Calculated properties

At the DFT (PBE) level, Ta5B12 in P6/mmm shows a computed energy band gap of 0.00 eV. At the r2SCAN meta-GGA level, KGeH3 in R3m shows a computed energy band gap of 3.16 eV. According to HSE06 hybrid DFT, Re2TlNaO8 in I-4 has a computed energy band gap of 3.94 eV. At the r2SCAN+U level, Cr3AlMg2O8 in R-3m shows a computed energy band gap of 3.41 eV. According to r2SCAN meta-GGA, Bi3SnAuRh in Cm has a computed energy band gap of 0.00 eV. At the HSE06 hybrid DFT level, VCu2NaSe4 in Cc shows a computed energy band gap of 1.68 eV. According to r2SCAN meta-GGA, FeCoK2Te3 in Cm has a computed energy band gap of 0.31 eV. According to HSE06 hybrid DFT, CaNb2N4 in P2/c has a computed energy band gap of 2.17 eV. According to GW (G0W0@HSE06), RuPS in P21/c (start: HSE06) has a computed energy band gap of 2.05 eV. At the r2SCAN+rVV10 level, Fe3Mg4O7 in R3 shows a computed energy band gap of 1.27 eV. At the HSE06 hybrid DFT level, MnRb2S2 in Ibam shows a computed energy band gap of 3.46 eV. At the r2SCAN+U level, SrCoGeO4 in Cc shows a computed energy band gap of 2.88 eV. When CsSn0.5Ge0.5Br3 (alloy, Pm-3m) is measured, the band gap is 1.9 eV (diffuse reflectance). According to r2SCAN+rVV10, ordered CsSn0.5Ge0.5Br3 in Fm-3m has a computed energy band gap of 0.49 eV. At the evGW0 level, LiBO4H4 in P21 shows a computed energy band gap of 9.84 eV. Measurements on Mg3SbN (Pm-3m) find a smallest direct gap of 1.3 eV (film, 295 K, optical absorption onset). According to HSE06 hybrid DFT, Mg3SbN in P63/mmc has a computed energy band gap of 0.45 eV. At the HSE06 hybrid DFT level, Li2Si2Se5 in P21 shows a computed energy band gap of 3.18 eV. According to HSE06 hybrid DFT, HgTlCl2 in I4/mmm has a computed energy band gap of 2.57 eV. At the evGW0 level, Sr2RbCl5 in I4/mcm shows a computed energy band gap of 8.81 eV. At the r2SCAN meta-GGA level, TiAl2MgO6 in R3 shows a computed energy band gap of 3.97 eV. Experimentally, Gd2O3 (Ia-3) has a band gap of 5.2 eV. According to HSE06 hybrid DFT, hexagonal Gd2O3 has a computed energy band gap of 5.56 eV. According to r2SCAN meta-GGA, ThBeO3 in R3m has a computed energy band gap of 4.35 eV. In the lab, AgBiSe2 (P-3m1) shows a band gap of 0.6 eV (at an unstated temperature). At the HSE06 hybrid DFT level, AgBiSe2 in P21/m shows a computed energy band gap of 0.96 eV. According to DFT (PBEsol), Ti3O in Fddd has a computed energy band gap of 0.00 eV. At the HSE06 hybrid DFT level, LiSbSe2 in P-3m1 shows a computed energy band gap of 1.05 eV. At the r2SCAN meta-GGA level, Mn6SmGe6 in P6/mmm (remark: 4f levels left out) shows a computed energy band gap of 0.00 eV. According to r2SCAN meta-GGA, FeCoBa2O5 in Pma2 has a computed energy band gap of 0.00 eV. At the HSE06 hybrid DFT level, BeSiN2 in Cm shows a computed energy band gap of 5.50 eV. At the HSEsol level, BaCsBr3 in P21/m shows a computed energy band gap of 5.35 eV. According to HSE06 hybrid DFT, BiCsCl6 in Fm-3m has a computed energy band gap of 2.09 eV. At the r2SCAN meta-GGA level, InPa(BO3)2 in R-3 shows a computed energy band gap of 2.38 eV. At the HSE06 hybrid DFT level, Ga2(PO4)F3 in R3 shows a computed energy band gap of 5.58 eV. At the HSE06 hybrid DFT level, NaSbO2 in C2/c shows a computed energy band gap of 2.64 eV.